Compound  Space group  System  expt.  Theory  Mean atomic volume [Å³ per atom]
GeMg<sub>2</sub>O<sub>6</sub>Zr  R3, No. 146  -  -  AM05  10.7
C4H10Se  P21  -  -  HSE06+D3(BJ)  9.3
Ca<sub>2</sub>FeP<sub>2</sub>Ru<sub>3</sub>Si<sub>2</sub>  C2, No. 5  -  -  r²SCAN  15.9
carbon dioxide phase I  -  at 1.5 GPa  CO2 (Pa-3) at ambient pressure: volume 14.82 Å³/atom (150 K, diffraction)  rev-vdW-DF2  12.8